First-principles data

1. WMoS2Se2 (P-6m2): PBE+D3(BJ) (remark: doubtful) static dielectric constant κ 13.5
2. w-BN (P63mc), +2% equibiaxial strain in (0001): DFT-LDA static dielectric constant κ 6.9; vs observed: unstrained BN (phase not stated): static permittivity 7.1 (298 K, from infrared measurement)
3. LaScO3 (P3m1): DFT (PBEsol) static dielectric constant κ 23.8; vs observed: LaScO3 (Pnma): static permittivity 30 (298 K)
4. matlockite-type BaFI (P4/nmm): r2SCAN meta-GGA static dielectric constant κ 9.2; vs observed: static permittivity 8.8
5. ordered Al0.5Ga0.5N (P4/mmm), ε_[110] = +0.5%, uniaxial: r2SCAN meta-GGA static dielectric constant κ 29.7
6. rocksalt CsCl (Fm-3m): DFT-LDA static dielectric constant κ 5.5; vs observed: CsCl (Pm-3m): static permittivity 6.68 (4.2 K)
7. WS2 (P63/mmc), ε_biax = +3.6% in the (0001) plane, all other strains zero: PBE+D3(BJ) static dielectric constant κ 12.0
8. zinc-blende AlAs (F-43m): PBE+D3(BJ) static dielectric constant κ 11.2; vs observed: static permittivity 10.06 (300 K, derived from the measured refractive index)
9. cubic GaP: PBE+D3(BJ) static dielectric constant κ 12.5; vs observed: static permittivity 11.1 (zincblende, 300 K)
10. HfZrO4 (Cmmm), +4.5% shear strain between [100] and [010]: DFT (PBE) static dielectric constant κ 34.2; vs observed: Hf0.5Zr0.5O2 (alloy, mixed orthorhombic/tetragonal): static permittivity 61 (298 K, 10 nm ALD film, oxygen-deficient (0.1 s ozone dose), 1 kHz, zero bias, small-signal capacitance)
11. high-pressure rhombohedral KO3Cl: DFT (PBEsol) static dielectric constant κ 5.7; vs observed: KO3Cl (P21/m): static permittivity 5.1 (298 K, at 2 MHz)
12. zincblende ScN: DFT (PBEsol) static dielectric constant κ 13.2; vs observed: ScN (Fm-3m): static permittivity 29.5 (film, spectroscopic ellipsometry)
13. rhombohedral Al4C3, +3% equibiaxial strain in (11-20): DFT (PBEsol) static dielectric constant κ 19.5
14. Li4SiO4 (Cmcm): DFT (PBEsol) static dielectric constant κ 6.9
15. InBAl2N4 (P-42m): DFT (PBEsol) static dielectric constant κ 11.4
16. VCoSi (F-43m), +2% equibiaxial strain in (001): DFT (PBEsol) (remark: doubtful) static dielectric constant κ 44.2